Pt4Bi7Sb [R3]; WC; cell volume per atom 25.6 A^3/atom
tetragonal Pb2HfTiO6 [P4mm, no. 99]; PBEsol; cell volume per atom 13.3 A^3/atom
CdInGaS4 [P222]; MACE-MPA-0 (machine-learned potential); cell volume per atom 25.3 A^3/atom; vs experiment: CdInGaS4 (P3m1): volume = 24.13 Å³/atom (diffraction)
cubic BaSrNiSbO6 [F-43m, no. 216]; PBEsol; cell volume per atom 12.4 A^3/atom